| Compound | Symmetry | System | Functional | Remark | Result | measured |
|---|---|---|---|---|---|---|
| rhombohedral AlGaZn2 | No. 160 | - | r2SCAN+rVV10 | - | majority-minus-minority spin polarisation of the current 0.00 %; rms group velocity of electrons at the Fermi energy 13.65 10⁵ m/s; minimum plasma energy ħω_p over all directions 9.29 eV; ρλ 7.3 10⁻¹⁶ Ω m²; resistivity–mean free path product along the most favorable axis 6.1 10⁻¹⁶ Ω m²; ρ_0λ along the worst transport axis 8.0 10⁻¹⁶ Ω m² | - |
| HfPt2Be8 | R3m | - | DFT (PBEsol) | - | ρ 8.90 g/cm^3; signed distance to the hull of all other phases (positive above) 148 meV per atom | - |
| triclinic Mo7WHf8Li16O48 | No. 1 | - | r2SCAN+U | - | cell volume per atom 11 A^3/atom | - |
| Fe2AlSi3 | P21/c | - | r2SCAN meta-GGA | - | elastic shear modulus 116 GPa; elastic modulus 279 GPa | - |
| NiIrO4 | Cmmm | - | r2SCAN, with independent particles | - | imaginary part of the film's refractive index at 193 nm 1.50; real part of the film's complex refractive index at 193 nm 1.97 | - |
| trigonal TaY2C2 | No. 164 | (0001) slab | r2SCAN+D4 | - | E_vac − E_F 4.0 eV | - |
| rhombohedral RbGeB3 | No. 166 | temperature: 300 | Boltzmann equation in PET-MAD, on a structure that the potential relaxed and DFT didn't | - | MLIP-BTE ⟨κ_lat⟩ at room temperature 11.26 W/(m K); MLIP-BTE lattice thermal conductivity κ_L in the best-conducting direction at room temperature 14.65 W/(m K); lattice contribution to the thermal conductivity at room temperature, minimized over direction (Boltzmann equation, ML interatomic potential) 4.48 W/(m K); MLIP-based Boltzmann-transport lattice thermal conductivity anisotropy (highest/lowest direction) at room temperature 3.27; isotopically pure mean κ_L at room temperature (MLIP, BTE) 12.23 W/(m K); average phonon linewidth-to-frequency ratio at room temperature from the Boltzmann transport equation with a machine-learned interatomic potential 0.62 % | - |
| orthorhombic InLa3Po6 | No. 36 | - | r2SCAN meta-GGA | - | ΔE_f -1.2 eV/atom | - |
| orthorhombic SnHfGeS4 | No. 62 | - | r2SCAN+rVV10 | - | total magnetic moment per atom 0.0 Bohr magnetons per atom | - |
| ZnPt3O4 | P2/m | - | r2SCAN meta-GGA | - | ρ 12.35 g/cm^3; signed distance to the hull of all other phases (positive above) 77 meV per atom; cohesive energy (E_coh) 4.43 eV/atom; total density of states (TDOS) at E_F 0.15 per eV per atom | - |
| hexagonal zinc telluride | No. 186 | - | HSEsol | - | calculated direct gap E_g^dir 2.27 eV; calculated band gap in the presence of spin-orbit coupling 1.95 eV; ρ 5.73 g/cm^3; signed distance to the hull of all other phases (positive above) 5 meV per atom | ZnTe (P63mc): band gap = 2.3 eV (nanostructure, micro-photoluminescence of single nanowires at room temperature); ZnTe (sphalerite, F-43m): density = 5645 kg/m³, or 5.645 g/cm³ |
| orthorhombic cobalt arsenide | No. 62 | - | r2SCAN, quasi-harmonic to first order | - | average linear CTE at room temperature (r2SCAN) 12.1 10⁻⁶/K; mean α_L (r²SCAN, 300–1000 K) 12.8 10⁻⁶/K; average Grüneisen parameter at room temperature (r2SCAN) 1.93; isochoric temperature derivative of pressure at room temperature from r2SCAN 5.63 MPa/K | - |
| β-chromium oxide hydroxide | No. 31 | - | r2SCAN+U | - | total magnetic moment per atom 0.0 Bohr magnetons per atom | - |
| monoclinic HfMg4N4 | No. 10 | - | HSE06 hybrid DFT | - | calculated direct gap E_g^dir 2.41 eV | - |
| ZnBe2Se3 | R3m | temperature: 300, grain: 20 | r2SCAN+rVV10 | - | r2SCAN Boltzmann-transport lattice thermal conductivity κ_l along the best-conducting direction at room temperature 28.10 W/(m K); isotope-pure κ_ph at room temperature, averaged over directions (BTE, r2SCAN) 27.81 W/(m K); 4-phonon to total scattering rate ratio for heat-carrying modes (phonon BTE, r2SCAN, 300 K) 9.2 %; phonon mean free path at 50% cumulative lattice thermal conductivity at room temperature (BTE, r2SCAN) 97.1 nm; lattice thermal conductivity along the a axis at room temperature from the Boltzmann transport equation with r2SCAN 28.10 W/(m K); b-axis κ_l at room temperature obtained by solving the BTE with the r²SCAN functional 28.10 W/(m K) | - |
| tetragonal Bi2Mg5Sb8 | No. 98 | temperature: 900, bands: hse06, carriers: electrons, doping: 19 | strained cells' stresses (r2SCAN+rVV10) | - | longitudinal elastic modulus (AMSET input) 51 GPa | - |
| monoclinic VPbTl2O4 | No. 11 | temperature: 300 | HSE06 hybrid DFT | without scattering by spins | BTE-calculated κ_latt in the direction of easiest heat flow at room temperature (DFT-HSE06) 1.27 W/(m K); mean lattice contribution to the thermal conductivity at room temperature with all elements monoisotopic (Boltzmann equation, HSE06) 0.88 W/(m K); a-axis lattice thermal conductivity at room temperature (BTE, HSE06) 0.94 W/(m K); κ_L along b at room temperature (BTE, HSE06) 1.27 W/(m K); lattice part of the thermal conductivity parallel to c at room temperature (Boltzmann transport theory, HSE06 hybrid DFT) 0.46 W/(m K) | - |
| orthorhombic MgGeN2 | Pna21 | temperature: 300 | HSE06 hybrid DFT | - | lattice part of the thermal conductivity parallel to c at room temperature (Boltzmann transport theory, HSE06 hybrid DFT) 71.03 W/(m K); HSE06 isotope effect P = κ_pure/κ_nat − 1 on the lattice thermal conductivity at room temperature 10.4 % | - |
| rhombohedral potassium niobium oxide | No. 160 | - | r2SCAN meta-GGA | - | pressure coefficient of the mean refractive index 12.69 10⁻³ per GPa; largest longitudinal-mode acousto-optic figure of merit 39.49 10⁻¹⁵ s³/kg; highest value of the Brillouin figure n⁷p²/(ρv) 1950.4 10⁻⁹ m² s/kg | - |
| white tin (tin) | - | - | the Boltzmann equation for a metal (r2SCAN, scaled by Ziman's formula, with PBEsol's spin-orbit correction) | - | phonon-limited resistivity at 77 K from the Ziman formula (r2SCAN, including any spin-orbit correction) 2.41 μΩ·cm | - |
| CaNd3Sc4Te8 | R-3m | - | r2SCAN meta-GGA | - | ΔE_f -1.5 eV/atom | - |
| hexagonal Mg6Ca3Ge2Si3 | No. 176 | - | HSE06 hybrid DFT | - | calculated direct gap E_g^dir 0.73 eV | - |
| KB15N15(N3) | Pm | - | r2SCAN+rVV10 | - | ρ 2.19 g/cm^3; signed distance to the hull of all other phases (positive above) 21 meV per atom; cohesive energy (E_coh) 6.60 eV/atom | - |
| monoclinic Ni2RbP2 | No. 12 | - | r2SCAN meta-GGA | - | elastic shear modulus 26 GPa; elastic modulus 66 GPa | - |